{"compound": "monoclinic HAsTeO₅", "space_group": "P2₁/c, #14", "method": "r²SCAN+rVV10", "elastic constant (C44) [GPa]": 21.6, "elastic constant (C55) [GPa]": 23.1, "elastic constant (C66) [GPa]": 23.0, "elastic constant (C15) [GPa]": 7.0, "elastic constant (C25) [GPa]": -4.4, "elastic constant (C35) [GPa]": 6.3}
{"compound": "tetragonal LaAu₂InGa", "space_group": "P4/nmm, #129", "method": "r2SCAN", "interband ε2 (3 eV)": 11, "interband ε2 (5 eV)": 6.5}
{"compound": "C4N2S2BrCl", "space_group": "Pnma", "method": "r²SCAN+rVV10", "mean Bader charge (C) [e]": 0.45, "mean Bader charge (N) [e]": -1.32, "mean Bader charge (S) [e]": 0.49, "mean Bader charge (Br) [e]": 0.02, "mean Bader charge (Cl) [e]": -0.15}
{"compound": "cubic YF₃", "space_group": "Pm3̄m, #221", "method": "r²SCAN shifted to the HSE06 gap", "refractive index at long wavelengths": 1.36, "electronic permittivity": 1.86, "refractive index at 589 nm": 1.37, "Abbe number": 90, "onset of direct absorption at 1 per μm [eV]": 9.70, "calculated onset above band gap [eV]": 0.44, "expt.": "YF3 (Pnma): refractive index = 1.46 (at 2500 nm), electronic permittivity = 2.453 (along c, 295 K, polarized infrared reflectance)"}
{"compound": "monoclinic K₂S₂O₇", "space_group": "C2/c, #15", "method": "r2SCAN", "nearest neighbours (S–O) [Å]": 1.44, "nearest neighbours (K–O) [Å]": 2.71}
{"compound": "Sr2ZnRhO6", "space_group": "P21/c", "method": "r2SCAN", "electrons per atom (filled shells, Zn 3d)": 9.9, "band centre from the valence band top (filled shells, Zn 3d) [eV]": -4.59, "electrons per atom (filled shells, Rh 4d)": 6.5, "band centre from the valence band top (filled shells, Rh 4d) [eV]": -4.73, "electrons per atom (filled shells, O 2p)": 5.1, "band centre from the valence band top (filled shells, O 2p) [eV]": -2.16}
{"compound": "delta-GeS₂", "method": "r²SCAN+rVV10", "hole mass (in the ab plane) [m_e]": 2.5, "hole mass (along c) [m_e]": 5.1}
{"compound": "triclinic TlHg₂PdF₈", "space_group": "P1̄, #2", "method": "r2SCAN", "distance to the next valence band of its spin [eV]": 0.00}
{"compound": "orthorhombic Ba₂ZnAsP", "space_group": "Pmmn, #59", "method": "r²SCAN+rVV10", "electrons per atom (filled shells, Ba 5p)": 6.0, "band centre from the valence band top (filled shells, Ba 5p) [eV]": -13.60, "electrons per atom (filled shells, Zn 3d)": 10, "band centre from the valence band top (filled shells, Zn 3d) [eV]": -7.61, "electrons per atom (filled shells, As 4s)": 1.8, "band centre from the valence band top (filled shells, As 4s) [eV]": -9.83}
{"compound": "orthorhombic Zn₂Mn₃O₈", "space_group": "Pmn2₁, #31", "method": "HSE06", "calculated band gap [eV]": 3.17}
{"compound": "monoclinic Sr₃Pt₄Ga₂", "space_group": "C2/m, #12", "method": "r2SCAN", "volume [Å³ per atom]": 22.6}
{"compound": "monoclinic Sr₅FeTi₄O₁₅", "space_group": "C2/m, #12", "method": "r²SCAN+U", "distance to the next valence band of its spin [eV]": 0.01}
{"compound": "monoclinic LiMnIrO₆", "space_group": "C2, #5", "method": "r2SCAN", "sizes of spin moments (with spin-orbit coupling, Mn) [μB]": 2.32, "sizes of spin moments (with spin-orbit coupling, Ir) [μB]": 0.57}
{"compound": "orthorhombic Pd₃Ag₂Al", "space_group": "Cmmm, #65", "method": "r2SCAN", "volume [Å³ per atom]": 15.4}
{"compound": "rhombohedral Cs₃Rb₃MgF₈", "space_group": "R3̄m, #166", "method": "r²SCAN shifted to the HSE06 gap", "refractive index at long wavelengths": 1.44, "electronic permittivity": 2.08, "refractive index at 589 nm": 1.45, "birefringence at long wavelengths": 0.001, "birefringence at 589 nm": 0.001, "Abbe number": 84}
{"compound": "BiCuSF2", "space_group": "Cmcm", "method": "r2SCAN", "distance to the next valence band [eV]": 0.14}
{"compound": "ZrNiGeAs", "space_group": "P4/nmm", "method": "r2SCAN", "volume [Å³ per atom]": 16.1}
{"compound": "orthorhombic RbNaNiAs₂", "space_group": "Cmcm, #63", "method": "r2SCAN", "elastic constant (C44) [GPa]": 25.7, "elastic constant (C55) [GPa]": 21.0, "elastic constant (C66) [GPa]": 13.1}
{"compound": "orthorhombic MoO₂F₂", "space_group": "Pmc2₁, #26", "method": "r²SCAN+rVV10", "hole density of states mass [m_e]": 4.3, "effective density of valence states at 300 K [per cm³]": 2.2e+20, "distance to the next valence band [eV]": 0.62}
{"compound": "rhombohedral Cs₂SrTa₆Cl₁₈", "space_group": "R3̄, #148", "method": "r²SCAN+rVV10", "nearest neighbours (Ta–Cl) [Å]": 2.46, "nearest neighbours (Sr–Cl) [Å]": 2.88, "nearest neighbours (Cs–Cl) [Å]": 3.47}
{"compound": "hexagonal Sc₃Co₂RuSn₃", "space_group": "P6̄2m, #189", "method": "r2SCAN", "quadrupole coupling size (Co) [MHz]": 61.7, "highest NQR line (Co) [MHz]": 13.0, "field gradient Vzz (Ru) [×10²¹ V/m²]": 17.4, "field gradient's asymmetry (Ru)": 0.03, "quadrupole coupling size (Ru) [MHz]": 193, "highest NQR line (Ru) [MHz]": 57.9}
{"compound": "hexagonal LaY₅Al₃", "space_group": "P6̄2m, #189", "method": "r2SCAN", "states at the Fermi level per eV per atom of its element (La 5d)": 0.96, "states at the Fermi level per eV per atom of its element (La 4f)": 0.12, "states at the Fermi level per eV per atom of its element (Y 4d)": 0.96, "states at the Fermi level per eV per atom of its element (Al 3p)": 0.29}
{"compound": "rhombohedral NaZn₄As₃", "space_group": "R3̄m, #166", "method": "r2SCAN", "bulk modulus [GPa]": 49}
{"compound": "monoclinic Ga₄SnS₇", "space_group": "Pc, #7", "method": "r2SCAN", "mean Bader basin volume (Ga) [Å³]": 12.4, "mean Bader basin volume (Sn) [Å³]": 30.1, "mean Bader basin volume (S) [Å³]": 28.8}